SevenNet-0+D3(BJ) (machine-learned potential) predicts that In3Al2P2Sb3 in R3m (on the lattice of In3Al2As2Sb3) (remark: without LO-TO splitting) has an ω_max(Γ) of 409 cm-1. MACE-MPA-0 (machine-learned potential) gives NbIrSn in F-43m a polycrystalline longitudinal sound velocity of 4.710 km/s, an aggregate shear-wave velocity VS of 2.353 km/s and a θD^el of 287.3 K. PBEsol predicts that zinc-blende BeS in F-43m (biaxially strained by +3% in the (001) plane, cell otherwise fixed) has an E_strained − E_unstrained of 16.01 meV per atom and a mean in-plane stress σ∥ (positive = tensile) of 6.024 GPa. r2SCAN predicts that Hf2ZrN4 in C2/m (remark: doubtful: two programs disagree under PBEsol) has a mh* (harmonic average over directions) of 0.679 mₑ. LDA predicts that AgCu in P6_3/mmc (in the unit cell of SnCu) has a min. optical phonon freq. at Γ (imag. as negative) of 58.70 cm-1. HSE06 predicts that LaPtNAs in P4/nmm has a min. optical phonon freq. at Γ (imag. as negative) of 20.24 cm-1. PET-OMat-S (machine-learned potential) predicts that Zr3TiPd2 in Amm2 has a formation energy of -0.46 eV atom⁻¹. r²SCAN+rVV10 predicts that TaAl2F8 in C2/m (remark: doubtful: a missing or small moment may come from starting with too little spin, or none) has a D(E) averaged from about 0.4 eV below to about 0.4 eV above EF of 0.437 states/eV per atom. LDA predicts that Na3Bi2SbTe6 in C2/m has a computed bandgap of 0.81 eV. PBEsol predicts that Al2O3 in P63/mmc (remark: without LO-TO splitting) has an ω_max(Γ) of 841 cm-1. When Al2O3 (corundum, R-3c) is measured, the highest zone-centre phonon is 751 cm⁻¹ (ceramic, Raman backscattering). PBEsol gives Ag2Zn2In2Se3S3 in P1 (remark: doubtful: the gap is so narrow that the bands may be inverted) an electron effective mass m* of 0.07 mₑ. SevenNet-0 (machine-learned potential) predicts that Ta2AgPt5 in P4/mmm has a volume of 16.1 A^3/atom.